First-principles data

| crystal | symmetry | case | theory | theoretical band gap [eV] | experiment |
|---|---|---|---|---|---|
| Zr3Ir | I-42m | (101) surface, 12.5 Å film | HISS | 0.00 | bulk Zr3Ir (I-42m): band gap 0 eV (a metal, no gap) |
| Al₅Ir₄Rh | P4/mmm, #123 | (110) surface plane, film thickness 8.5 Å | r²SCAN | 0.00 | - |
| Cd₂HgSe₅Zn₂ | R3m, #160 | (112̄0) surface plane, film thickness 4.2 Å | GGA-PBEsol | 1.84 | - |
| AlC₂Nb | R3̄m, #166 | (112̄0) surface plane, film thickness 7.8 Å | mBEEF | 0.00 | - |
| Co₂Fe₂MnPd | P2/m, #10 | - | r²SCAN | 0.00 | - |
| Ru₄Ti₃Zn | R3̄m, #166 | (112̄0) surface plane, film thickness 4.3 Å | HSE | 0.00 | - |
| CaPt₂ | P6₃/mmc, #194 | (101̄0) surface plane, film thickness 13.9 Å | HSE | 0.00 | - |
| Cl₂ILi₂Tl | I4̄2m, #121 | - | HISS | 4.20 | - |